First-principles data

Compound; Symmetry; Case; Functional; Remark; Result; measured
Sr₂ZrTiO₆ (100); I4/m, No. 87; film thickness 5.6 Å; PBE+U; -; computed lowest direct bandgap 3.929 eV; -
ZnGeN₂ (10-10); R-3m, No. 166; film thickness 4.3 Å; DFT-PBEsol; -; electron work function 4.93 eV; -
Ta₂W₂Mo₂As₅P; Cm, No. 8; -; RPBE; doubtful: it includes the strain energy of another functional's geometry; ΔH_mix relative to TaWMoP₃ (Amm2) and TaWMoAs₃ (Amm2) 10.60 meV per atom; -
zinc-blende ZnS; F-43m; (110) surface, 11.4 Å film; DFT-PBEsol; -; VBM depth below vacuum 6.03 eV; ionisation energy 7.5 eV ((110) face, photoemission)
ordered ZnS₀.₅Se₀.₅ (11-20); P3m1, No. 156; film thickness 7.8 Å; DFT (LDA); doubtful: it includes the strain energy of another functional's geometry; surface energy per unit area 0.50 J m⁻²; -
InGa₄P₃As₂ (11-20); R3m, No. 160; film thickness 4.0 Å; rev-vdW-DF2; doubtful: it includes the strain energy of another functional's geometry; surface energy per unit area 0.59 J m⁻²; -
CoNiSe₄ (110); P2/m, No. 10; film thickness 8.7 Å; PET-OMat-S (machine-learned potential); -; surface energy per unit area 0.32 J m⁻²; -
L12 Fe₃Ni (111); -; film thickness 6.1 Å; revPBE; -; net magnetization 2.12 Bohr magnetons per atom; -
YScN₂; P4/mmm, No. 123; -; DFT-r2SCAN; doubtful; electron band mass 0.23 mₑ; -
Bi₂Te₂Se; R-3m, No. 166; two-dimensional structure, layer count 2; PBE+D3(BJ); -; "mean nearest-neighbour distance 3.054 angstrom; separation of the outermost nuclei along the surface normal 17.18 angstrom; mean interlayer distance 9.942 angstrom"; -
beta1-NiZn; -; -; PET-OMat-S (machine-learned potential); -; E_f -0.25 eV per atom; -
ordered W₀.₅Mo₀.₅Te₂; Cm, No. 8; -; r2SCAN+rVV10; -; volume 25.9 Å³ per atom; -
Mg₂ZnO₃; P2₁/m, No. 11; neutral vacant oxygen site (next to 3 Mg and 3 Zn), 24-atom simulation cell; optB88-vdW; -; "computed maximum gap around the Fermi energy 2.392 eV; computed energy gap between occupied and unoccupied states 2.392 eV"; -
YSc₃AlInAs₆; Pmm2, No. 25; neutral vacant arsenic site (site 5 of 6), 24-site supercell, all Δμ = 0 relative to the elemental phases; DFT-PBEsol; -; defect formation energy 2.30 eV; -
scheelite-type LuVO4; I41/a; (001) surface, 5.5 Å film; DFT-PBEsol; -; E_vac − E_CBM 4.49 eV; -
TiTe₂; R3m, No. 160; two-dimensional structure, 1L; DFT (LDA); doubtful: the gap is so narrow that the bands may be crossed or inverted; computed energy gap 0.06 eV; bulk TiTe2 (P-3m1): band gap 0 eV (metallic, no gap)